Calculated properties

HfS3, 2D sheet
functional: DFT-PBEsol
E_vac − E_VBM: 5.85 eV

Li4SiGeO6 (Cm), ε_[001] = +1.2%, uniaxial
functional: GLLB-SC
remark: doubtful: the differences between the cells may be largely numerical noise or rounding
conduction-band effective mass: 0.65 m_0

Ga3Al3P4As2 (Pmm2), ε_[010] = +1%, uniaxial
functional: DFT-PBE
maximum distance from Ga to its first-shell neighbors: 2.463 Å
average lateral strain: -0.235 %

ZrSnS4, 2D sheet
functional: DFT-HSE06
calculated Eg^dir: 1.885 eV

In2Al3As5 (R3m)
functional: DFT-PBE
atomic volume: 26.1 Å³ per atom

Zn3S2Te (I-4m2)
functional: DFT-PBE
lattice constant a: 4.037 Å
lattice parameter c: 16.97 Å
density: 4.658 g/cc
mean nearest-neighbour distance: 2.432 Å
smallest first-neighbour distance of zinc: 2.393 Å
maximum distance from Zn to its first-shell neighbors: 2.614 Å

bcc Ta
functional: DFT-PBE
DOS near EF (about ±0.2 eV): 1.351 states/eV per atom
mean Fermi speed: 5.874 10⁵ m/s

Li2AgSn (F-43m)
functional: PET-MAD-S 1.6 (machine-learned potential)
atomic volume: 17.5 Å³ per atom
experiment: volume 17.58 Å³/atom (diffraction)